Calculated properties

Compound	Space group	System	Functional	Remark	Bulk resistivity at room temperature [μΩ-cm]	experimental value
Hf2CB	P4/nmm	-	r2SCAN	-	11	-
AgNi2Si	I4/mcm	-	r2SCAN	-	16	-
Ca₂Pd₃Ge	#166	-	r2SCAN	-	13	-
MgScAg₂	#225	same cell size and shape as MgScCu₂	r2SCAN	-	10	-
Ti₄GeSiC₂	#187	-	r2SCAN	-	21	-
WMoRu₅Rh	#38	-	r2SCAN	-	17	-
ZrTaMo₂	#225	same cell size and shape as ZrTaNb₂	PBEsol	-	16	-
BaLaAu₂As₂	#164	same cell size and shape as BaLaNi₂As₂	PBEsol	-	88	-
TiNb₃C₂P₂	#156	-	PBEsol	-	15	-
ZrPd₆Sb	#123	-	r2SCAN	-	45	-
TaTi5C4Si2	P3m1	-	r2SCAN	-	30	-
YRhNi	#74	-	PBEsol	-	27	-
La2AuO2	I4/mmm	on the lattice of Y2AuO2	PBEsol	-	15	-
ordered Ta₀.₇₅Nb₀.₂₅W	#123	-	r2SCAN	-	7	-
Ir₅In	#189	same cell size and shape as Pt₅In	r2SCAN	-	38	-
AlRu	P4/mmm	-	PBEsol	-	7	AlRu (Pm-3m): resistivity = 14.3 μΩ cm (polycrystal, 300 K, van der Pauw)
Mg₂Pt₄Ag₂B	#139	-	r2SCAN	-	8	-
TiV2Ru	Immm	-	r2SCAN	-	10	-
Sc₃S₄	#139	-	r2SCAN	-	26	-
TiN	#160	-	PBEsol	doubtful	37	TiN (face-centred cubic, Fm-3m): resistivity = 21.7 μΩ cm
PdNiSi	#129	-	r2SCAN	-	10	-
PtPd₂Au	#123	-	PBEsol	-	6	-
Co₂SnGe₂	#164	same cell size and shape as Co₂GaGe₂	r2SCAN	-	31	-
PtPdAgSi	P4mm	-	r2SCAN	-	8	-
SrAgZn	Imm2	-	PBEsol	-	23	-
CaY₂Al₉	#166	-	r2SCAN	-	34	-
SrCuGe3	I4mm	-	r2SCAN	-	16	-
AgZn₂Al	#119	-	PBEsol	-	8	-
VWN	#74	-	r2SCAN	-	36	-
Hf₂Nb₂Ga	#139	-	r2SCAN	-	33	-
TiMoCN	#157	same cell size and shape as HfMoCN	r2SCAN	doubtful	176	-
RuIrNiAl₃	#99	-	r2SCAN	-	8	-